Calculated properties

| compound | symmetry | system | theory | remark | result | experimental value |
|---|---|---|---|---|---|---|
| hexagonal Rb4Lu3BiO8(10-11) slab | P6_3/mmc | - | r2SCAN+rVV10 | a learned potential puts a cut that couldn't be used 0.07 J/m² lower | ionization energy (IE) calculated with a semilocal XC functional 3.73 eV; depth of the conduction band minimum below the vacuum level in semilocal DFT 0.72 eV | - |
| CuInZrSe3 | Cmcm | - | HSE06 hybrid DFT | - | theoretical lowest direct bandgap 0.57 eV; theoretical E_gap with SO coupling 0.57 eV | - |
| Bi3Sb5O12 | I-43m | - | r2SCAN+rVV10 | - | magnetization M 0.00 Bohr magnetons per atom | - |
| orthorhombic Fe2MnSi | Ama2 | - | r2SCAN meta-GGA | - | crystal density 6.85 g/cc; cohesion energy 4.46 eV atom⁻¹; density of states at the Fermi level 0.729 per eV per atom | - |
| Mg2GaPN4 | Pmn21 | - | HSE06 hybrid DFT | - | theoretical lowest direct bandgap 4.09 eV; theoretical E_gap with SO coupling 4.09 eV | - |
| K2TeOF4 | Cmcm | (010) surface | r2SCAN+rVV10 | - | ionization energy 5.68 eV | - |
| monoclinic Zr5Ta3N11 | Cm | - | r2SCAN meta-GGA | - | ΔHf -1.59 eV atom⁻¹ | - |
| Mg3Pt7Au4 | Cmmm | - | r2SCAN meta-GGA | - | ΔHf -0.50 eV atom⁻¹ | - |
| rhombohedral MgNiO3 | R-3 | - | r2SCAN+rVV10 | - | volume 9.2 Å^3/atom | - |
| tetragonal CdZn4Se5 | I-4 | - | the study of doping limits (r2SCAN, against HSE06's band edges) | - | p-type doping limit relative to the valence band maximum -0.39 eV; n-type dopability limit below the conduction-band minimum (CBM) -0.29 eV; max(n-type doping limit below CBM, p-type doping limit above VBM) -0.29 eV | - |
| hexagonal Sc5Si3 | P6_3/mcm | elements: metals | r2SCAN meta-GGA | another defect is cheaper | energy cost of the most favourable interchange of two atoms of different species 4.73 eV | - |
| orthorhombic VCr2B4 | Immm | rich: B | r2SCAN meta-GGA | - | E_surf for the lowest-energy termination of the most easily formed face in the B-rich limit 2.63 J/m2; work function Φ for the most stable facet and termination at the B-rich limit 4.85 eV | - |
| monoclinic ZnGa2SnAs2P2 | C2 | - | r2SCAN+rVV10 | - | crystal density 4.96 g/cc; energy relative to competing phases 24 meV per atom; cohesion energy 3.40 eV atom⁻¹ | - |
| orthorhombic BaMg5Ge3 | Cmcm | - | r2SCAN meta-GGA | - | K0 48 GPa | - |
| tetragonal GeTa4O12 | I-4 | - | r2SCAN meta-GGA | - | ε∞ (r2SCAN) 4.39 | - |
| orthorhombic Bi14Mg3Ni5As2O48 | Cmmm | - | r2SCAN+U | the magnetic order is undecided | maximum local magnetic moment 1.69 μB; μ_0M_s 0.03 T; Fermi-level spin polarization magnitude 8 %; lowest energy among non-FM spin configurations, referenced to FM -9 meV per magnetic atom | - |
| orthorhombic SrZnO2 | Pnma | - | r2SCAN+rVV10 | - | volume 13.6 Å^3/atom | volume = 13.90 Å³/atom (diffraction) |
| cubic LiSn4Se4S4 | F-43m | - | r2SCAN meta-GGA | - | volume 24.1 Å^3/atom | - |
| Ba3C12O2 | P-3m1 | - | r2SCAN meta-GGA | - | theoretical energy band gap 0.00 eV | - |
| orthorhombic Li3SbS4 | Pmn2_1 | - | r2SCAN+rVV10 | - | K0 32 GPa | - |
| MgTe | Fm-3m | elements: metals | r2SCAN+rVV10 | another defect is cheaper | energy cost of the most favourable interchange of two atoms of different species 7.44 eV | - |
| monoclinic Ni4GeAs | P2_1/m | - | r2SCAN meta-GGA | - | ΔHf -0.22 eV atom⁻¹ | - |
| BaSnAs2 | I4/mcm | - | r2SCAN+rVV10 | - | volume 28.1 Å^3/atom | - |
| orthorhombic CaBi2O6 | Pnma | - | a learned potential, on a structure that the potential relaxed and DFT didn't | - | volume after relaxation with a machine-learning interatomic potential instead of DFT 13.44 Å^3/atom; formation energy from a machine-learning potential on its own relaxed structure without DFT relaxation -1.458 eV atom⁻¹; ΔE_MLIP vs. competing phases (MLIP-relaxed, not DFT-relaxed) 24 meV per atom | - |
| triclinic EuMg3(BF4)8 | P1 | - | HSE06 hybrid DFT | - | theoretical energy band gap 4.54 eV | - |
| monoclinic La2CoHfO6 | P2_1/c | - | r2SCAN+U | - | energy relative to competing phases -5 meV per atom | - |
| orthorhombic InGaAl2P4 | Pmn2_1 | - | r2SCAN meta-GGA | - | volume 21.6 Å^3/atom | - |
| monoclinic La2AlVO6 | C2/m | - | r2SCAN+U | - | theoretical lowest direct bandgap 1.27 eV | - |
| K3Sc2H9 | P63/m | - | r2SCAN meta-GGA | - | crystal density 1.11 g/cc; energy relative to competing phases 164 meV per atom; cohesion energy 2.56 eV atom⁻¹ | - |
| cubic GdGa15As16 | I-43m | - | HSEsol | - | volume 23.0 Å^3/atom | - |
| tetragonal Zn2SbI | I-42d | - | r2SCAN+rVV10 | - | volume 30.3 Å^3/atom | - |
| hexagonal CoZn3 | P6_3/mmc | - | r2SCAN+rVV10 | - | maximum local magnetic moment 1.47 μB; μ_0M_s 0.00 T; Fermi-level spin polarization magnitude 0.00 %; lowest energy among non-FM spin configurations, referenced to FM -75 meV per magnetic atom | - |